Ca₄Zr₄TiGe₇O₂₈ [P1] / DFT-r2SCAN / formation energy: -2.77 eV/atom
SrFeTeO6 [C2], (001) surface / r²SCAN+U / H₂O adsorption energy (ΔE_ads) at a cationic metal or metalloid center: -1.14 eV / NH₃ adsorption energy (ΔE_ads) at a cationic metal or metalloid center: -0.55 eV / E_ads(H₂O) − E_ads(NH₃) on a metal or metalloid ion: -0.58 eV
tetragonal double perovskite Sr₂GaSbO₆, (100) surface / the study of adsorption in HSE06 (starting from r²SCAN's structures) / ΔE_ads(H₂O) at the HSE06 level: -0.83 eV
Ca₁₂AgV₇O₃₂ [P1] / DFT-r2SCAN / calculated density: 3.56 g/cm³ / energy relative to competing phases: 60 meV/atom / atomisation energy per atom: 5.76 eV/atom
Mg₂Ag₃Ga₃ [Pmmm] / DFT-r2SCAN / formation energy: -0.09 eV/atom
Pt3Te2 [Cmcm], (021) surface / DFT-r2SCAN (remark: perhaps lowered by a distortion) / specific surface energy: 0.21 J/m²
Co₁₄Pd [P4₂/mnm] / DFT-r2SCAN / bulk modulus: 209 GPa
Lu₇Y₈VO₁₆(O₂)₈ [Cm] / DFT-r2SCAN (remark: the magnetic order is undecided) / net spin moment: 0.04 μB/atom
Sc₃VO₆ [Ia3̄] / r²SCAN+U / net spin moment: 0.00 μB/atom
Y5AlS4 [I4/m] / r²SCAN+rVV10 / formation energy: -1.91 eV/atom
Mg₂ZrIr₃ [Cmmm] / DFT-PBEsol / calculated density: 12.75 g/cm³ / energy relative to competing phases: 6 meV/atom / density of states at the Fermi level: 0.27 per eV per atom
Mg₂Ni₃Si Laves phase, (011̄2) surface / DFT-r2SCAN (remark: on (01−12), with the saddle 0.71 eV below the gas) / H₂S dissociation barrier starting from the gas-phase molecule at the r2SCAN level: 0.00 eV
BaCaGaF₇ [P2/c] / DFT-r2SCAN / bulk modulus: 66 GPa
Cu2CdSiTe2S2 [C2], neutral Te vacancy, Te-rich / DFT-r2SCAN / formation energy E_f: 2.06 eV
Th₅CSb₃ [P6₃/mcm], (112̄2) surface / DFT-r2SCAN / specific surface energy: 1.09 J/m²
C15 ScFe₂, (311) surface / DFT-r2SCAN / specific surface energy: 1.97 J/m²
Si2BP [I212121], (010) surface / DFT-r2SCAN / specific surface energy: 1.52 J/m²
RhBO3 [R-3c] / DFT-r2SCAN / cell volume per atom: 9.0 Å³/atom
Sc₁₁Co₄In₉ [Cmmm], (110) surface / RPBE / hydrogen adsorption energy calculated with the RPBE functional: -0.93 eV
brownmillerite Ca₂Al₂O₅, (010) surface / r²SCAN+rVV10 / ionisation energy I at the semilocal level: 6.43 eV / electron affinity at the semilocal level: 2.13 eV
KBePO₄ [Pna2₁], (011) surface / DFT-r2SCAN / specific surface energy: 0.69 J/m²
gamma-TeO₂ / DFT-HSE06 / calculated minimum direct band gap: 4.47 eV / calculated band gap including spin-orbit coupling: 4.11 eV [observed: TeO2 (alpha-TeO2 (paratellurite), P41212): smallest direct gap 3.79 eV (powder, diffuse reflectance spectroscopy); TeO2 (α, P41212): optical gap 3.75 eV]
Sr3Sc4O9 [R3] / DFT-r2SCAN / formation energy: -3.53 eV/atom
PbCu₂O₂ [C2/c] / an optimally tuned hybrid (PBE-based) / tuned fraction of short-range exact exchange: 26.5 % / spread Ω of the Wannier function used in the optimal tuning: 1.14 Å²
BaLaPd₂Sb₂ [P3̄m1] / DFT-PBEsol / bulk modulus: 70 GPa
NaGa(SO₄)₂ [C2/m] / r²SCAN+rVV10 / formation energy: -1.79 eV/atom
2H-WSe₂, (0001) surface / r²SCAN+D4 / specific surface energy: 0.17 J/m²
Ca2Nb2O7 [P21], Ag on Ca's site / the study of a defect (r²SCAN, along one configuration coordinate) / full width at half maximum of the defect emission at 300 K: 0.64 eV / Huang-Rhys factor of the defect: 20.1
AgInSnS₄ [Imma] / DFT-HSE06 / calculated minimum direct band gap: 1.62 eV / calculated band gap including spin-orbit coupling: 1.49 eV
Li2ReBr6 [R-3] / r²SCAN+rVV10 / net spin moment: 0.00 μB/atom
CaTi₃O₇ [Pnma], point defect As_Ti / the study of a defect in HSE06 (with r²SCAN's lattice and size correction) / HSE06 donor charge transition level below the conduction band minimum: 1.77 eV / acceptor transition level of the defect above the valence band maximum (HSE06): 3.04 eV / depth of the deepest CTL from the closest band edge (HSE06 hybrid functional): 1.77 eV
β-Li₃PO₄ [Pmn2₁] / DFT-r2SCAN / net spin moment: 0.00 μB/atom